Measurements on KBiSe2 (R-3m) find a volume of 30.22 Å³/atom (298 K, diffraction). At the r2SCAN+D4 level, KBiSe2 [R-3m] shows an average volume per atom of 30.2 A^3/atom.
In experiments on La2O3 (Ia-3), the volume is 18.62 Å³/atom (diffraction). At the PET-OMATPES (a learned potential that was trained on r2SCAN), at its own relaxed structure and not DFT's level, C-type La2O3 shows an average volume per atom of 18.3 A^3/atom.